Simulation summary

[PBEsol] α-PbSnF4 [P4/nmm]: formation enthalpy = -2.27 eV/atom
[r2SCAN+rVV10] RhAsS [P213, #198]: formation enthalpy = -0.76 eV/atom
[r2SCAN+D4] PtHf2Se4S2 [C2/m, #12]: formation enthalpy = -1.17 eV/atom
[r2SCAN+D4] Li2HgO2 [I4/mmm, #139]: formation enthalpy = -1.50 eV/atom
[r2SCAN] Li3InAl4Te8 [P-4, #81]: formation enthalpy = -0.69 eV/atom
[r2SCAN] Sc2BeBS [P-6m2]: formation enthalpy = -1.13 eV/atom
[r2SCAN+rVV10] BaCd2I2Br4 [I4/mmm, #139]: formation enthalpy = -1.26 eV/atom
[r2SCANh] KPb2SbTe4 [C2/m, #12]: formation enthalpy = -0.56 eV/atom
[r2SCAN] K2O2 (potassium peroxide) [Immm, #71]: formation enthalpy = -1.18 eV/atom; vs measured: K2O2 (Cmce): formation enthalpy = -495.8 kJ/mol (298 K)
[r2SCAN] SrN (strontium mononitride) [C2/m, #12]: formation enthalpy = -0.68 eV/atom
[r2SCAN+rVV10] Bi2S2AtI [Pmm2]: formation enthalpy = -0.42 eV/atom
[r2SCAN] Ba2Ca(BO3)2 [R-3m, #166]: formation enthalpy = -3.10 eV/atom
[HSE06] CdGaAlTe4 [I-4]: formation enthalpy = -0.55 eV/atom
[r2SCAN] Ra2BiNbO6 [R-3, #148]: formation enthalpy = -2.64 eV/atom
[PBEsol] CaMgPt [I4/mmm, #139]: formation enthalpy = -0.70 eV/atom
[r2SCAN+rVV10] Cs2SbBr6 [Fm-3m, #225]: formation enthalpy = -1.33 eV/atom; vs measured: Cs2SbBr6 (I41/amd): formation enthalpy = -268.3 kcal/mol (298 K)
[r2SCAN+D4] AgHF2 (silver hydrogen fluoride) [P4/mmm, #123]: formation enthalpy = -1.42 eV/atom
[rev-vdW-DF2] C54 TiSi2 [Fddd]: formation enthalpy = -0.55 eV/atom; vs measured: formation enthalpy = -160 kJ/mol (mass spectrometry)
[r2SCAN] SrPd2Zn3 [P6/mmm]: formation enthalpy = -0.56 eV/atom
[r2SCAN] NaScTi2N4 [R-3m, #166]: formation enthalpy = -1.67 eV/atom
[r2SCAN+rVV10] CaIn5N2 [R-3m, #166]: formation enthalpy = -0.36 eV/atom
[r2SCAN] Hf6Co8Be15 [Fm-3m, #225]: formation enthalpy = -0.28 eV/atom
[r2SCAN+rVV10] Nb3O2Cl5 [Pnnm, #58]: formation enthalpy = -2.01 eV/atom
[r2SCAN] MgIr [Pm-3m, #221]: formation enthalpy = -0.29 eV/atom
[r2SCAN] VFeP [Pnma, #62]: formation enthalpy = -0.71 eV/atom
[r2SCAN] Ti2Sn [P63/mmc, #194]: formation enthalpy = -0.37 eV/atom
[r2SCAN] LaIn2 [P6/mmm, #191]: formation enthalpy = -0.65 eV/atom
[HSE06] KZnSb [P63/mmc, #194]: formation enthalpy = -0.49 eV/atom
[r2SCAN] post-perovskite NaIrO3: formation enthalpy = -1.19 eV/atom
[r2SCAN+rVV10] BaPbO2 [C2/m]: formation enthalpy = -2.09 eV/atom
[r2SCAN+rVV10] TlAgCdSe2 [P63mc]: formation enthalpy = -0.43 eV/atom
[PBEsol] Pt2ZnGe3 [Pn-3m, #224]: formation enthalpy = -0.40 eV/atom